Computed values

At the GGA-PBEsol level, Ru8Ga (I4/mmm) shows a density of states within about 0.2 eV of the Fermi level of 0.809 states/eV per atom, a shear modulus (Hill average) of 158.7 GPa, a Young's modulus (Hill average) of 403.9 GPa, an elastic constant C11 of 495.2 GPa, an elastic constant C12 of 192.9 GPa and an elastic constant C13 of 202.4 GPa.
According to PBEsol+SOC, Rh4Fe (I4/m) (remark: not the ground state) has a density of states within about 0.2 eV of the Fermi level of 1.279 states/eV per atom, a largest spin moment on one atom of 2.842 μB and a largest orbital moment on one atom, in size of 0.071 μB.
At the r²SCAN level, AlP3 (R-3m) shows a density of states within about 0.2 eV of the Fermi level of 0.050 states/eV per atom.
According to DFT-LDA, Au2Sb (Fm-3m) has a density of states within about 0.2 eV of the Fermi level of 0.337 states/eV per atom and a mean Fermi velocity of 8.777 10⁵ m/s.
At the MS2 level, HfTiNbPd (P4mm) shows a density of states within about 0.2 eV of the Fermi level of 0.830 states/eV per atom and a mean Fermi velocity of 3.928 10⁵ m/s.
At the BEEF-vdW level, hcp Rb (P63/mmc) shows a density of states within about 0.2 eV of the Fermi level of 0.901 states/eV per atom, a mean Fermi velocity of 7.162 10⁵ m/s and an energy relative to the bcc structure of 2.40 meV/atom.
According to SOGGA, WC-type niobium nitride has a density of states within about 0.2 eV of the Fermi level of 0.123 states/eV per atom.
At the rSCAN level, VTiCN (R3m) (at 7.5 GPa) shows a density of states within about 0.2 eV of the Fermi level of 0.400 states/eV per atom and a mean Fermi velocity of 4.487 10⁵ m/s.
According to TM, AlVW (P3m1) has a density of states within about 0.2 eV of the Fermi level of 0.407 states/eV per atom and a mean Fermi velocity of 3.958 10⁵ m/s.
At the r2SCAN+D3(BJ) level, NbRu2Al (Fm-3m) (+1.5% biaxial strain in the (001) plane, other dimensions held) shows a density of states within about 0.2 eV of the Fermi level of 0.042 states/eV per atom, an energy relative to the unstrained cell of 11.82 meV/atom and a mean in-plane stress, positive in tension of 8.490 GPa.
According to DFT-LDA, InMnO3 (P63/mmc) (P = 3 GPa) has a density of states within about 0.2 eV of the Fermi level of 0.169 states/eV per atom, a spin polarisation near the Fermi level of -37.19 % and a largest spin moment on one atom of 3.146 μB. In the lab, InMnO3 (hexagonal manganite, P63cm) at ambient pressure shows an ordered moment of 3.25 μB (for Mn, 1.5 K, neutron powder diffraction).
At the DFT-LDA level, Mo2VSi6 (C222) (lattice fixed to that of Ti2VSi6) shows a density of states within about 0.2 eV of the Fermi level of 0.326 states/eV per atom.
According to N12, PtAg3 (C2/m) has a density of states within about 0.2 eV of the Fermi level of 0.340 states/eV per atom and a mean Fermi velocity of 8.452 10⁵ m/s.
According to HSE, LaRh2Pd4 (I4/mmm) has a density of states within about 0.2 eV of the Fermi level of 0.625 states/eV per atom, a shear modulus (Hill average) of 47.97 GPa, a Young's modulus (Hill average) of 130.5 GPa, an elastic constant C11 of 195.8 GPa, an elastic constant C12 of 154.3 GPa and an elastic constant C13 of 111.6 GPa.
According to GGA-PBEsol, Rh2PdZn3 (P4/mmm) has a density of states within about 0.2 eV of the Fermi level of 0.414 states/eV per atom, a shear modulus (Hill average) of 77.90 GPa, a Young's modulus (Hill average) of 205.4 GPa, an elastic constant C11 of 249.9 GPa, an elastic constant C12 of 160.3 GPa and an elastic constant C13 of 155.6 GPa.
At the r²SCAN level, NbInPb (Cmcm) shows a density of states within about 0.2 eV of the Fermi level of 0.338 states/eV per atom.